Task: estimate the DFT (LDA) result for CsKO (space group No. 216) (+0.8% biaxial strain parallel to (111)).
Answer: lowest zone-center optical phonon frequency (negative if imaginary) 131.1 1/cm and average high-frequency dielectric constant 4.070

Task: estimate the PBE+D3(BJ) result for GaAlPSb (space group P3m1) (+1% biaxial strain in the (0001) plane).
Answer: elastic strain energy 2.016 meV per atom and average in-plane stress (σ$_{xx}$ + σ$_{yy}$)/2 (tensile > 0) 1.312 GPa

Task: estimate the PET-OMat-S (machine-learned potential) result for double perovskite LiLa$_2$RuO$_6$ (+1.5% biaxial strain parallel to (100)) (remark: not the ground state).
Answer: average volume per atom 12.9 Å³ per atom
When unstrained LiLa2RuO6 (P21/c) is measured, the volume is 12.20 Å³/atom (diffraction).

Q: What does DFT-PBEsol give for W2Mo (space group Fmmm) (+1.5% uniaxial strain along [100])?
A: The density of states N(E) averaged over approximately E$_F$ ± 0.2 eV is 0.528 states/eV per atom.

Task: estimate the DFT-PBE result for Zn$_3$HgS$_2$Se$_2$ (space group No. 25).
Answer: crystal density 5.490 g cm⁻³, average nearest-neighbor distance 2.429 Å, unit-cell edge length a 4.018 Å, b 8.117 Å, c-axis lattice parameter 5.739 Å and average nearest-neighbor distance at the 4-coordinate Zn site 2.431 Å

Q: What does MACE-MPA-0 (machine-learned potential) give for SiGe (space group No. 8)?
A: The average volume per atom is 21.7 Å³ per atom.

Task: estimate the PET-MAD-S 1.6 (machine-learned potential) result for AlTaO$_4$ (space group No. 12) (uniaxially strained by -2.25% along [010]).
Answer: average volume per atom 11.6 Å³ per atom
When unstrained AlTaO4 (C2/m) is measured, the volume is 11.73 Å³/atom (diffraction).

Q: What does DFT-r2SCAN give for Ga$_5$AlAs$_6$ (space group No. 8) (+1% biaxial strain parallel to (001))?
A: The average volume per atom is 23.1 Å³ per atom.

Q: What does DFT-PBEsol give for Cd$_2$SSe (space group No. 156) (+1.5% biaxial strain parallel to (11$\bar{2}$0))?
A: The elastic strain energy is 2.503 meV per atom and the average in-plane stress (σ$_{xx}$ + σ$_{yy}$)/2 (tensile > 0) is 1.157 GPa.

Task: estimate the DFT-PBE result for RuAl (space group No. 221) (using the NiAl cell parameters).
Answer: density of states N(E) averaged over approximately E$_F$ ± 0.2 eV 0.678 states/eV per atom

Q: What does DFT-PBEsol give for SrHg$_2$As$_2$ (space group No. 139) (using the BaHg$_2$As$_2$ cell parameters)?
A: The density of states N(E) averaged over approximately E$_F$ ± 0.2 eV is 0.481 states/eV per atom.

Task: estimate the DFT-r2SCAN result for Zr$_3$Ge$_3$N$_8$ (space group No. 5) (+1% biaxial strain parallel to (100)).
Answer: maximum first-shell Zr–neighbour separation r$_{max}$ 2.190 Å and (100) out-of-plane strain -1.431 %

Q: What does DFT-r2SCAN give for Ti$_4$NbN$_5$ (space group No. 12) (uniaxially strained by -1% along [100])?
A: The density of states N(E) averaged over approximately E$_F$ ± 0.2 eV is 0.419 states/eV per atom.

Task: estimate the PET-OMat-S (machine-learned potential) result for B31 MnP (uniaxially strained by -1.5% along [010]).
Answer: elastic strain energy 1.450 meV per atom and tension-positive uniaxial stress -2.406 GPa

Q: What does DFT (LDA) give for SrLa$_2$HfO$_6$ (space group No. 14)?
A: The E$_{form}$ is -3.74 eV per atom.

Task: estimate the DFT-PBE result for CaGa$_2$Sb$_2$ (space group No. 166).
Answer: average volume per atom 28.8 Å³ per atom